## PtNiGe2 (Pmc21)
GGA-PBE results
average volume per atom: 15.5 A^3/atom

## ordered Zr0.25Ti0.75O2 (P-4m2), at 8 gigapascals
GGA-PBE results
effective mass of electrons: 0.64 mₑ

## 2H-silicon carbide, +3.38% shear deformation between [0001] and [1-100]
GW (G0W0@PBE) results
calculated direct band gap: 4.991 eV
experimental value: unstrained SiC (cubic, F-43m): smallest direct gap = 6.0 eV (300 K)

## ordered GaSe0.75S0.25 (P3m1)
PBE+D3(BJ) results
incompressibility: 32 GPa

## FeMn3Zn4 (P4/mmm), ε_biax = +1% in the (001) plane
GGA-PBEsol results
average volume per atom: 12.6 A^3/atom

## Hf3GeO8 (P2/m)
GGA-PBE results
Voigt–Reuss–Hill shear modulus: 102.0 GPa
Hill-averaged Young's modulus: 262.6 GPa
ν_H: 0.287
longitudinal sound velocity v_l (polycrystalline): 6.367 km/s
v_t (polycrystal): 3.480 km/s

## SnSSe, sheet, on the lattice of WSSe
r2SCAN meta-GGA results
remark: doubtful
workfunction: 5.42 eV

## ZrTi2 (P6/mmm)
GGA-PBEsol results
average volume per atom: 18.6 A^3/atom

## AgCuCl2 (P3m1), ε_biax = +3.6% in the (0001) plane
GFN1-xTB (tight binding) results
remark: without LO-TO splitting
ω_max(Γ): 250 1/cm

## PtPdNi2 (C2/m)
GGA-PBEsol results
near-Fermi-level density of states (DOS, window half-width ≈ 0.2 eV): 1.497 states/eV per atom
mean Fermi speed: 2.565 10⁵ m/s
spin polarization near the Fermi level: -68.26 %
largest atomic spin magnetic moment: 0.775 Bohr magnetons

## Y2Al3BN6 (Cm)
DFT-LDA results
remark: doubtful
effective mass of electrons: 0.54 mₑ

## ordered Mo0.5W0.5Te2 (C2/m)
PBE0 results
calculated direct band gap: 2.007 eV

## germanium dioxide (I41/amd)
GGA-PBE results
remark: without LO-TO splitting
ω_max(Γ): 761 1/cm
experimental value: GeO2 (rutile, P42/mnm): highest zone-centre phonon = 870 cm⁻¹ (B2g Raman)

## LiAu2H6 (P321)
GGA-PBEsol results
near-Fermi-level density of states (DOS, window half-width ≈ 0.2 eV): 0.109 states/eV per atom

## Mg2CaCl6 (C2/m)
PET-OMAD-S+D3(BJ) (machine-learned potential) results
average volume per atom: 22.6 A^3/atom

## GeBiSbS4 (I-4m2)
GGA-PBE results
ΔH_f: -0.15 eV per atom

## CsMn2P2 (I4/mmm), biaxially strained by +1.6% in the (001) plane, cell otherwise fixed
PW91 results
net magnetization: 0.69 Bohr magnetons per atom

## In3P2As (Cm), Cm order with 39% unlike pairs
GGA-PBEsol results
total energy with respect to the Cm configuration with 50% unlike-atom pairs: 1.573 meV atom⁻¹

## bismuth tellurochloride (P63mc)
PBE+D3(BJ) results
average volume per atom: 32.4 A^3/atom

## PbFe2O4 (Cc)
WC results
net magnetization: 0.00 Bohr magnetons per atom

## ordered Ca0.5Sr0.5Ti0.5Zr0.5O3 (F-43m)
GGA-PBE results
remark: doubtful: it includes the strain energy of another functional's geometry
ΔH_f: -3.13 eV per atom

## TaZnB4 (Pmmm)
MACE-MPA-0 (machine-learned potential) results
remark: doubtful: it relaxed to a cell whose proportions differ from the given one's by over 8%; without LO-TO splitting
ω_max(Γ): 828 1/cm

## AgIn2 (I4/mmm), Fmmm symmetry prior to relaxation
GGA-PBE results
average volume per atom: 23.2 A^3/atom
experimental value: AgIn2 (I4/mcm): volume = 22.17 Å³/atom (diffraction)

## Ge5Si (Imm2)
GGA-PBEsol results
harmonic mean of the directional hole effective masses: 0.061 mₑ

## IrRh2Co9 (P-62m)
DFT-LDA results
remark: doubtful: the average over energy may be far from the value at the Fermi level itself, and can even change the other way
near-Fermi-level density of states (DOS, window half-width ≈ 0.4 eV): 1.264 states/eV per atom

## Co2Al9 (P21/c)
r2SCAN+rVV10 results
remark: doubtful: it includes the strain energy of another functional's geometry
ΔH_f: -0.28 eV per atom
experimental value: formation enthalpy = -79.2 kcal/mol (298 K)

## MnNBr (P-6m2), at 2 gigapascals
DFT-LDA results
remark: not the ground state
largest atomic spin magnetic moment: 4.663 Bohr magnetons

## GeScSbS4 (I-4m2)
PET-OMat-S (machine-learned potential) results
lowest zone-center optical phonon frequency (negative if imaginary): -106.9 1/cm

## niobium disulfide (P-3m1), ε_biax = +1% in the (0001) plane
PBE+D3(BJ) results
strain along the (0001) plane normal: -0.379 %

## rock-salt mercuric oxide
GGA-PBE results
crystal density: 11.97 g/cc
⟨d_NN⟩: 2.467 Å
cell parameter a: 4.935 Å
minimum pair distance r_min around Hg sites: 2.467 Å
experimental value: HgO (montroydite, orthorhombic, Pnma): density = 11.14 g/cm³

## Ti3C2Si (P63/mmc), ε_biax = +0.8% in the (0001) plane
GGA-PBE results
near-Fermi-level density of states (DOS, window half-width ≈ 0.4 eV): 0.306 states/eV per atom

## Li2CuInAs2 (R3m), at 10 GPa
GGA-PBE results
average volume per atom: 16.6 A^3/atom